DFT results

1. triclinic Ba2 La1 O6 Ru1 in P-1, under 4 GPa: PBEsol+DMFT (remark: not the ground state) largest long-lived d-shell local moment in the paramagnetic state 2.369 μ_B, largest instantaneous d-shell magnetic moment 2.683 μ_B
2. trigonal Al1 Co2 Si2 in P-3m1, +0.75% (10-10) biaxial strain: r2SCAN meta-GGA mean density of states in a window of roughly ±0.2 eV centred on E_F 0.285 states/eV per atom, strain energy E_s 1.847 meV per atom, average in-plane stress (tensile positive) 3.221 GPa
3. cubic Ag1 Al5 Se8 in F-43m: DFT (PBEsol) conduction-band effective mass 0.10 m_0
4. orthorhombic Ge4 Mo1 Ti1 in Cmmm: DFT-LDA average volume per atom 15 Å³ per atom
5. hexagonal Ni2 Si3 in P63/mmc: HSE06 hybrid DFT E_form -0.4 eV/atom
6. orthorhombic Hf1 O4 Zn2 in Pbam: DSH calculated E_g^dir 5.574 eV
7. rhombohedral Au1 Ga2 La1 in R-3m: AM05 mean density of states in a window of roughly ±0.2 eV centred on E_F 0.477 states/eV per atom, average electron speed at the Fermi level 5.400 10⁵ m/s
8. orthorhombic Cd1 Mg2 Sc6 Zn3 in Cmmm: r2SCAN+SOC mean density of states in a window of roughly ±0.4 eV centred on E_F 0.808 states/eV per atom
9. beta-SrGeP2O8: mBEEF average volume per atom 12 Å³ per atom [experiment: SrGeP2O8 (C2/c): volume 12.17 Å³/atom (293 K, diffraction)]
10. AgGeSiP3 in Cm: DFT (PBEsol) Debye characteristic temperature from elastic data 360.6 K
11. monoclinic Hf3 N6 Na2 Zr1 in Cm: SOGGA average electronic part of the relative permittivity 7.758, long-wavelength refractive index n_∞ averaged over polarisation directions 2.785
12. tetragonal ordered Ca2Sb0.5As0.5 in P4/mmm: OFR2 E_form -0.9 eV/atom
13. LuFClI in R3m: HSE06+D3(BJ) calculated band gap 3.9 eV
14. rhombohedral Ge1 N1 Ti2 in R-3m: DFT-LDA E_form -1.4 eV/atom
15. tetragonal ordered Ba0.8Ca0.2Se in I4/mmm: r2SCAN+D4 average electronic part of the relative permittivity 4.829, long-wavelength refractive index n_∞ averaged over polarisation directions 2.197, signed birefringence (n_ε − n_ω) 0.002
16. ZrGe3S2Se6 in Pm: r2SCAN+D3(BJ) mean density of states in a window of roughly ±0.4 eV centred on E_F 0.156 states/eV per atom